First-principles data

formula	space group	system	method	remark	result	measured
HgCd2SSe2	P3m1	-	PET-OMat-S (machine-learned potential)	-	shear modulus (Hill average) 15.33 GPa; Young's modulus (Hill average) 41.35 GPa; elastic constant C11 70.61 GPa; elastic constant C12 34.49 GPa; elastic constant C13 30.86 GPa; elastic constant C33 75.68 GPa	-
Ir4Ru (110) surface	I4/m	12.8 Å slab	r²SCAN	-	surface energy 3.4 J/m2	-
zinc orthotitanate	P4322	substitutional silver on the zinc site (6-fold site), 1 of 8 replaced	PBEsol	doubtful: the moment doesn't fit the electron count, so bands are partly filled on this k-mesh	net spin moment of the cell 0.616 μB; largest spin moment on one atom 0.262 μB	-
PtTa (100) surface	Pmma	11.5 Å slab	HSE06	-	density of states within about 0.2 eV of the Fermi level 0.785 states/eV per atom	-
ScYGe4	P2/c	-	HSE06	-	density of states within about 0.4 eV of the Fermi level 0.324 states/eV per atom	-
hexagonal perovskite Nb4Ba5O15	-	substitutional manganese on the niobium site (3-fold site), 1 of 4 replaced	SCAN+rVV10	doubtful: the cell isn't fully relaxed	substitution energy 5.6 eV	-
PdPt2Si4 (11-20) surface	R-3m	9.6 Å slab	HSE06	-	calculated band gap 0.0 eV	-
GaNi2Sc3 (110) surface	P4/mmm	4.5 Å slab	PBEsol	-	work function 3.3 eV	-
Ti2GaC MAX phase	P63/mmc	-	HSE06	-	calculated band gap 0.0 eV	-
ordered Sn0.25Ge0.75 (100) surface	C2	H-terminated 16.7 Å slab	PBEsol	-	surface energy relative to the bulk and H2 molecules 0.373 J/m²	-
Ti5NbC2N4	P3m1	neutral Ti vacancy (site 5 of 5), 48-atom cell, from the pure elements	SG4	doubtful: it includes the strain energy of another functional's geometry	defect formation energy 6.6 eV	-
In2AuBaSi	I4mm	neutral silicon-on-gold antisite, 25-atom supercell, referenced to the pure elements	SOGGA	doubtful: it includes the strain energy of another functional's geometry	defect formation energy 1.2 eV	-
NiY2Si2	C2/m	-	HSE06	doubtful: it includes the strain energy of another functional's geometry	energy of formation -0.9 eV/atom	-
RuTiScLaO6	R3	-	OFR2	doubtful: it includes the strain energy of another functional's geometry	energy of mixing from LaScTi2O6 and LaScRu2O6 in the R3 structure -115.8 meV/atom	-
ordered In0.125Ga0.875P0.625As0.375	Pm	-	r²SCAN	-	lattice constant a 6.848 Å; lattice constant b 3.951 Å; lattice constant c 13.11 Å	-
elpasolite cesium sodium iron chloride	-	neutral vacancy on the chlorine sublattice, 30-atom supercell, referenced to the pure elements	r²SCAN	-	defect formation energy 1.7 eV	-
GaB4P5	Imm2	neutral P vacancy (next to 2 B and 2 Ga), 30-atom cell	r²SCAN	-	calculated widest gap near the Fermi level 0.524 eV; calculated gap between filled and empty levels 0.000 eV	-
LaVO4	I41/a	(001) surface, 5.9 Å film	r²SCAN+D3(BJ)-ATM	-	calculated smallest direct gap 3.714 eV	-
ordered Hf0.75Ti0.25Se1.5Te0.5	P2/m	neutral vacancy on the tellurium sublattice, 24-atom supercell, referenced to the pure elements	PET-OMat-S (machine-learned potential)	doubtful: it includes the strain energy of another functional's geometry	defect formation energy 2.4 eV	-
PbMnTeO6	P312	-	PBEsol	not the ground state	energy of formation -1.4 eV/atom	-
Al3Cu2RhHf3	P31m	substitutional gallium on the aluminum site, 1 of 9 replaced	PBEsol	-	density of states within about 0.4 eV of the Fermi level 0.653 states/eV per atom	-
C14 Laves phase Ag2K (10-10) surface	-	14.9 Å slab	LDA	doubtful: it includes the strain energy of another functional's geometry	surface energy 0.6 J/m2	-
PbFeO3	R-3	-	TASK	-	density of states within about 0.2 eV of the Fermi level 0.211 states/eV per atom; spin polarisation near the Fermi level 100 %; largest spin moment on one atom 3.608 μB	PbFeO3 (charge-ordered orthorhombic perovskite superstructure, Cmcm): ordered moment = 3.8 μB (for Fe, 2 K, neutron powder diffraction)
Sn2OFBr (110) surface	Cmme	5.1 Å slab	PBEsol	-	ionization energy 5.2 eV	-
Ga2YSb	P4/mmm	substitutional aluminum on the antimony site, 1 of 8 replaced	r²SCAN	-	lattice constant a 4.495 Å; lattice constant c 4.282 Å; mean distance from the doped site to its 12 nearest neighbours 3.007 Å; change in volume per atom -1.440 %	-
CuPd8Si2 (001) surface	Immm	11.4 Å slab	PET-MAD-S 1.6 (machine-learned potential)	-	surface energy 1.5 J/m2	-
Zr5N2	P-1	neutral oxygen interstitial, 28 atoms per supercell	HISS	-	density of states within about 0.4 eV of the Fermi level 0.408 states/eV per atom	-
USb2O6	C2/m	sheet, 1 layer	HISS	-	calculated smallest direct gap 4.571 eV	-
Y2O2BrI	P4mm	-	HSE12	-	calculated smallest direct gap 5.155 eV; hole mass (harmonic mean over directions) 0.669 m_e	-
Ti2HfMg3N6	C2/m	-	PBEsol+SOC	-	calculated band gap 0.5 eV	-
LaFeGe3	I4mm	(100) surface, 8.6 Å film	r²SCAN	-	calculated band gap 0.0 eV	-
InLuO3 (001) surface	Pnma	10.8 Å slab	r²SCAN	-	surface energy 1.6 J/m2	-